Simulation summary

When MgCrMn2B4 in Pmmm is calculated with HISS, the volume per atom is 8.8 Å³/atom.
We ran LDA on La2CrRu3P4 in P-4m2 (remark: doubtful) and found that its density of electronic states g(E) within roughly 0.2 eV on either side of the Fermi level is 0.708 states/eV per atom.
When MnIrPt6 in I4/mmm is calculated with SevenNet-l3i5 (machine-learned potential), the Debye characteristic temperature from elastic data is 270.3 K.
When TiMo2S3Se3 in Cm is calculated with rVV10, the volume per atom is 20.2 Å³/atom.
When SrCaSn2O6 in P4/mmm is calculated with r2SCAN, the m_e* is 0.23 mₑ.
When BaAl2Fe2O7 in P6_3/m (at a pressure of 4.5 GPa) is calculated with HSE06, the length of lattice vector a is 5.023 angstrom, the c lattice constant is 13.40 angstrom, the theoretical density is 4.709 g/cm^3, the average nearest-neighbor distance is 1.874 angstrom and the average Fe-site bond length (6 nearest neighbors) is 2.015 angstrom.
When Sr3In2O6 in I4/mmm (+1.5% biaxial strain in the (001) plane) is calculated with r2SCAN, the direction-averaged hole mass m_h (harmonic mean) is 0.884 mₑ, the elastic strain energy is 5.018 meV/atom and the mean in-plane stress σ_∥ (positive = tensile) is 3.519 GPa.
We ran PBEsol on KNaAl2Ge2 in P4mm (at 2 GPa) and found that its length of lattice vector a is 4.168 angstrom, its c lattice constant is 7.610 angstrom, its theoretical density is 3.282 g/cm^3, its average nearest-neighbor distance is 2.786 angstrom, its shortest center-to-vertex distance in the Al coordination polyhedron is 2.598 angstrom and its distance from Al to its farthest first-shell neighbor is 2.602 angstrom.
We ran LAK on WMo4Si3 in I4/mcm and found that its density of electronic states g(E) within roughly 0.4 eV on either side of the Fermi level is 0.593 states/eV per atom.
When Pt2Al in Pnma is calculated with optPBE-vdW, the density of electronic states g(E) within roughly 0.4 eV on either side of the Fermi level is 0.364 states/eV per atom.
When MnFe7 in Fm-3m is calculated with OFR2, the density of electronic states g(E) within roughly 0.2 eV on either side of the Fermi level is 0.964 states/eV per atom, the near-E_F spin polarization is -67.22 % and the maximum spin magnetic moment on a single atom is 3.295 Bohr magnetons.
We ran PBEsol on Al5Te6 in C2/m and found that its theoretical density is 5.386 g/cm^3, its average nearest-neighbor distance is 2.794 angstrom, its length of lattice vector a is 6.988 angstrom, its b-axis length is 12.08 angstrom, its c lattice constant is 6.991 angstrom and its lattice parameter β (conventional cell) is 109.7 °.
We ran r2SCAN-L on Zr4NiPt3Ge4 in Pm (remark: doubtful: the average over energy may be far from the value at the Fermi level itself, and can even change the other way) and found that its density of electronic states g(E) within roughly 0.4 eV on either side of the Fermi level is 0.328 states/eV per atom.
We ran HSE06 on BaSrZrTiO6 in F-43m (ε = +4.5% along [001], all other strain components zero) and found that its theoretical energy gap is 3.67 eV.
When InGa5Al2As8 in C2 (at a pressure of 4.5 GPa) is calculated with PBEsol, the m_e* is 0.08 mₑ.
When Rb3KZn2Pb2 in Pm (-2.25% (001) biaxial strain, out-of-plane dimension fixed) is calculated with WC (remark: doubtful: the gap is so narrow that the bands may be inverted), the m_e* is 0.14 mₑ.
We ran PBE+U on KNi4O5F in Cmmm and found that its ΔE_f is -1.03 eV atom⁻¹.
When LaTa2Sn2 in I4/mmm is calculated with r2SCAN, the ΔE_f is -0.29 eV atom⁻¹.
We ran PBEsol on Ge4S3Te in C2/c and found that its volume per atom is 21.3 Å³/atom.
When Ca2SnO4 in Pbam (+3% biaxial strain in the (010) plane, other dimensions held) is calculated with r2SCAN (remark: doubtful), the direction-averaged hole mass m_h (harmonic mean) is 2.063 mₑ.
We ran PET-OMAD-S (machine-learned potential) on Ba2Na3Se2Te2 in I4/mmm and found that its lowest optical-branch frequency at the BZ center (negative for an imaginary mode) is -115.4 cm-1.
We ran WC on CaBePH in P3m1 and found that its m_e* is 0.59 mₑ.
We ran HSE06 on Li8Cu in I4/mmm ((100)-plane biaxial strain: +2%) and found that its theoretical energy gap is 0.00 eV.
As measured, C16H22Br6F2N2Sn (P-1) has an optical gap of 2.58 eV. We ran HSE06+D3 on C16H22Br6F2N2Sn in P-1 and found that its theoretical energy gap is 3.35 eV.